With PW91, we obtain for SnPbSr2O6 in No. 123 a computed bandgap of 0.00 eV.

With PBEsol, we obtain for TiMoH in Cm an electronic density of states near the Fermi level (within about 0.2 eV) of 0.736 states/eV per atom and a mean Fermi velocity ⟨v_F⟩ of 3.521 10⁵ m/s.

Calculations on MgZnO2 in R-3m (-1.2% uniaxial strain along [0001]) with r2SCAN yield a computed minimum vertical band gap of 3.493 eV. Experiment gives MgZnO2 (alloy, P63mc) a band gap of 4.5 eV (film).

With GW (G0W0 from PBE), we obtain for MoSSe in No. 187 (remark: doubtful) a computed bandgap of 1.06 eV. In the lab, MoSSe (P3m1) shows an optical gap of 1.68 eV (film, 1 layer, photoluminescence).

With LDA, we obtain for Al5NiTi2 in No. 3 (at 8 GPa) a volume of 13.8 Å3/atom.

With r2SCAN, we obtain for TiSiO4 (titanium orthosilicate) in No. 216 ([110], [001] shear strain component = +2.4%) (remark: doubtful) a CBM effective mass of 4.09 m_0.

With r2SCAN, we obtain for ordered Ge0.25Si0.75 in No. 63 (uniaxial strain ε = +4.5% along [001]) a volume of 21.2 Å3/atom.

With SCAN, we obtain for simple cubic elemental tin an electronic density of states near the Fermi level (within about 0.4 eV) of 0.532 states/eV per atom and a largest normal-mode wavenumber at the simulation cell's Brillouin-zone center of 116.5 cm-1.

With PBE, we obtain for HfTiSi2 in Cmmm a cell length a of 3.781 Å, a b lattice parameter of 4.533 Å, a cell length c of 7.589 Å, a density of 7.214 g/cm^3 and a mean NN distance of 2.645 Å.

With PBE, we obtain for Ni4TbP2 in No. 136 an E_f of -0.84 eV per atom.

Calculations on KCsNO8Br in No. 119 with SevenNet-0 (machine-learned potential) yield an E_f of -0.39 eV per atom.

Calculations on Ti2SnBa3O9 in No. 123 with PBEsol (remark: doubtful) yield a hole effective mass m_h* harmonically averaged over directions of 1.329 m_0.

With MS2, we obtain for NbTiSi4 in Amm2 (on the lattice of HfTiSi4) an electronic density of states near the Fermi level (within about 0.2 eV) of 0.429 states/eV per atom.

Calculations on TaCoLiO4 in No. 95 with r2SCAN yield a max. atomic spin moment m_s of 2.650 μB.

Calculations on KBr (potassium bromide) in No. 225 (using the KI cell parameters) with GW (G0W0 from PBE) yield a computed minimum vertical band gap of 6.510 eV. When unstrained KBr (NaCl structure, Fm-3m) is measured, the band gap is 7.5 eV (approximate value).

Calculations on Hf2TiSiO8 in I-4m2 (+1% biaxial strain in the (001) plane) with PET-OMat-S+D3(BJ) (machine-learned potential) yield an E_strained − E_unstrained of 2.669 meV/atom and an average in-plane stress (tensile positive) of 3.650 GPa.